Calculated properties

Calculations on Mg3Ge2CN6 (C2/m, #12) with PET-OMAD-S (machine-learned potential) yield a maximum phonon frequency at Γ (simulation cell) of 1979 cm⁻¹.

Calculations on Mo3Rh5 (Amm2) with r2SCAN (remark: doubtful: the average over energy may be far from the value at the Fermi level itself, and can even change the other way) yield a DOS near EF (about ±0.2 eV) of 0.794 states/eV per atom.

Calculations on Rh2Cr (P63/mmc, #194) with HSE06 yield a calculated electronic band gap of 0.00 eV.

Calculations on Al2GaInP4 (P-4m2, #115) with LDA yield a calculated electronic band gap of 1.47 eV.

Calculations on HgGeF6 (R-3, #148) with WC yield a calculated electronic band gap of 2.70 eV.

Calculations on CaMgAgGa (F-43m) with MS0 yield an atomic volume of 21.4 Å³ per atom.

With SOGGA11, we obtain for YNbO4 (P2/c) a maximum phonon frequency at Γ (simulation cell) of 802.3 cm⁻¹.

With BEEF-vdW, we obtain for CuNiCo (P4mm, #99) a total magnetic moment per atom of 0.73 μB per atom.

With r2SCAN+D3(BJ), we obtain for HfCuLiBr6 (R3, #146) (remark: without LO-TO splitting) a highest optical phonon frequency at Γ of 253 cm⁻¹.

Calculations on GaSc3N4 (Cmmm, #65) (-0.5% biaxial strain in the (010) plane) with HSE06 yield a calculated lowest direct bandgap of 1.578 eV.

Experimentally, BaO2 (I4/mmm) has a volume of 16.33 Å³/atom (diffraction). With HSE06, we obtain for BaO2 (Immm) an atomic volume of 18.3 Å³ per atom.

Calculations on AlTi2Mo (Fm-3m, #225) with r2SCAN yield a volumetric mass density of 5.715 g/cm³, a mean nearest-neighbour distance of 2.743 angstrom, a unit cell dimension a of 6.334 angstrom and a mean distance between the titanium site and the 8 closest atoms of 2.743 angstrom.

With r2SCAN, we obtain for AlGa2In3P6 (Pmm2, #25) an enthalpy of formation of -0.46 eV per atom.

Calculations on Au4LaBa (Cmmm, #65) with r2SCAN yield a DOS near EF (about ±0.4 eV) of 0.563 states/eV per atom.

With HSE06, we obtain for TiAuIn (F-43m) (+2% biaxial strain in the (001) plane) a calculated electronic band gap of 0.61 eV.

With G0W0+BSE, we obtain for AuLaSO2 (P21, #4) (-1.2% biaxial strain in the (001) plane) (remark: doubtful) a lowest direct exciton binding energy of 0.816 eV.